Benchmark for Sn(SO4)2·2H2O (P21/c)

Volume: experiment: 10.86 Å³/atom (293 K, diffraction) | calculated: r²SCAN+rVV10 10.5 Å³/atom